First-principles data

TaFe3 in Fm-3m was studied in PBE, where its elastic stiffness coefficient c<sub>12</sub> equals 174.4 GPa, its elastic stiffness coefficient c<sub>44</sub> equals 106.9 GPa, its maximum atom-resolved spin moment equals 2.593 μB, its Poisson's ratio (Voigt–Reuss–Hill average) equals 0.326, its longitudinal sound velocity v<sub>l</sub> (polycrystalline) equals 5.360 km/s and its v<sub>t</sub> (polycrystal) equals 2.721 km/s.
Within PBE, tetragonal CuSiP<sub>2</sub> in I-42d is found to have a density ρ of 3.494 g/cc, a mean nearest-neighbor separation of 2.280 Å, an a of 5.317 Å, a lattice parameter c of 10.33 Å and an average Si-site bond length (4 nearest neighbors) of 2.280 Å.
Within PBE, HfCo2 in Fd-3m (remark: doubtful) is found to have a magnetic moment per atom of 0.00 μ_B/atom.
Within r2SCAN, Al5P2As3 in R3m (+1% biaxial strain in the (0001) plane, other dimensions held) is found to have a hole conductivity effective mass (directional harmonic mean) of 0.307 m₀.
InGaPSb in Pmm2 was studied in MACE-MPA-0 (machine-learned potential), where its V/N equals 28.0 A^3/atom.
Within HSE06@PBE, rhombohedral Pb<sub>2</sub>LaTaO<sub>6</sub> in R-3 is found to have a calculated direct band gap of 4.043 eV.
Within PBEsol, tetragonal ordered AlAs<sub>0.5</sub>Sb<sub>0.5</sub> in P-4m2 (+3% equibiaxial strain in (001)) is found to have a V/N of 26.6 A^3/atom.
γ-Mg<sub>2</sub>GeO<sub>4</sub> (+1% equibiaxial strain in (110)) was studied in LDA, where its effective mass of electrons equals 0.31 m₀.
Within r2SCAN, cubic CsRbPtI<sub>6</sub> in F-43m is found to have an effective mass of electrons of 0.38 m₀.
Within rVV10, MnCl3 in R3 (remark: doubtful: the gap is so narrow that the bands may be inverted) is found to have an effective mass of electrons of 1.88 m₀.
rhombohedral AgInTe<sub>2</sub> in R3m (-1.6% equibiaxial strain in (11-20)) was studied in PBEsol, where its V/N equals 26.3 A^3/atom. As measured, unstrained AgInTe2 (I-42d) has a volume of 33.02 Å³/atom (diffraction).
orthorhombic SnSi<sub>2</sub>Ge<sub>3</sub> in Imm2 (uniaxial strain ∥ [001]: +0.5%) was studied in optB88-vdW (remark: doubtful: the gap is so narrow that the bands may be crossed or inverted), where its calculated direct band gap equals 0.046 eV.
A sheet of ScBiSb<sub>2</sub>Te<sub>6</sub> (in-plane strain: +1.5%, biaxial) was studied in HSE06, where its calculated bandgap equals 1.17 eV.
Within RPBE, Zn2SeTe in P-4m2 is found to have a V/N of 27.4 A^3/atom.
Within WC, HfNbN2 in Imma is found to have a calculated bandgap of 0.00 eV.
Within PBEsol, Cu4SnSiO8 in C2/m is found to have a density ρ of 5.997 g/cc, a mean nearest-neighbor separation of 1.885 Å, an a of 10.62 Å, a unit-cell edge length b of 5.658 Å, a lattice parameter c of 5.814 Å and an interaxial angle β in the conventional cell of 123.0 degrees.
Within PBE+rVV10L, cubic double perovskite Pb<sub>2</sub>LuNbO<sub>6</sub> (remark: doubtful) is found to have a hole conductivity effective mass (directional harmonic mean) of 1.663 m₀.
CdHgZn2S4 in P3m1 (+2% biaxial strain in the (0001) plane, other dimensions held) was studied in PBE+D3, where its calculated direct band gap equals 0.670 eV.
tetragonal PbSnSTe in P4/mmm was studied in PW91, where its V/N equals 30.6 A^3/atom.
Within PET-OMat-S (machine-learned potential), trigonal KEuPt<sub>2</sub>As<sub>2</sub> in P-3m1 is found to have a formation energy per atom of -0.77 eV per atom.
Within PBEsol, trigonal GeTaCSn in P3m1 is found to have a V/N of 18.0 A^3/atom.
A sheet of SnSe<sub>2</sub> (in-plane strain: +1.5%, biaxial) was studied in PBE (remark: without LO-TO splitting), where its highest Γ-point phonon frequency equals 245 cm-1.
monoclinic ordered InGa<sub>0.5</sub>Al<sub>0.5</sub>O<sub>3</sub> in Cm (-3.6% equibiaxial strain in (100)) was studied in PBEsol, where its energy difference ΔE with respect to the unstrained lattice equals 20.13 meV atom⁻¹ and its mean in-plane stress σ<sub>∥</sub> (positive = tensile) equals -7.710 GPa.
ScBN2 in P3m1 was studied in PET-OMat-S (machine-learned potential) (remark: without LO-TO splitting), where its highest Γ-point phonon frequency equals 1105 cm-1.
trigonal HgZn<sub>5</sub>S<sub>6</sub> in P3m1 was studied in PBEsol+U, where its calculated direct band gap equals 1.124 eV.
orthorhombic GaAl<sub>2</sub>P<sub>3</sub> in Cmc2<sub>1</sub> (Cmc21-type order, 44% pairs of dissimilar atoms) was studied in HSE06@PBE, where its calculated direct band gap equals 2.613 eV.
tetragonal CdSc<sub>2</sub>Te<sub>4</sub> in I-4 was studied in LDA, where its hole conductivity effective mass (directional harmonic mean) equals 1.583 m₀.
RhPt2Ni in P3m1 (on the lattice of CoPt2Ni) was studied in LAK, where its magnetic moment per atom equals 0.76 μ_B/atom.
orthorhombic ordered In<sub>0.2</sub>Ga<sub>0.8</sub>As in Imm2 (+2% equibiaxial strain in (001)) was studied in GFN1-xTB (tight binding), where its V/N equals 24.6 A^3/atom.
Within GLLB-SC, trigonal ordered ZnS<sub>0.75</sub>Se<sub>0.25</sub> in P3m1 (at 3 gigapascals) is found to have a calculated direct band gap of 3.088 eV.
Within MS2, monoclinic W<sub>2</sub>Mo<sub>5</sub>CrN<sub>8</sub> in Pm is found to have a calculated bandgap of 0.00 eV.
Hf2ZrVO8 in Cmmm (-2.4% biaxial strain in the (001) plane) was studied in MACE-MPA-0 (machine-learned potential), where its energy difference ΔE with respect to the unstrained lattice equals 13.01 meV atom⁻¹ and its mean in-plane stress σ<sub>∥</sub> (positive = tensile) equals -7.189 GPa.